Simulation summary

La3Cu2 intermetallic (No. 139) by SevenNet-l3i5 (machine-learned potential) (remark: doubtful: it relaxed to a cell whose proportions differ from the given one's by over 8%) -> bulk modulus 43 GPa
Ni9GeSb2 (P4/mmm) by GGA-PBEsol -> bulk modulus 201 GPa
cubic titanium trialuminide by EAM (force field) -> bulk modulus 50 GPa; vs observed: TiAl3 (I4/mmm): bulk modulus = 97 GPa (ultrasonic pulse echo)
barium manganese gallium oxide (Ba2MnGa2O6) (No. 166) by SevenNet-l3i5 (machine-learned potential) -> bulk modulus 71 GPa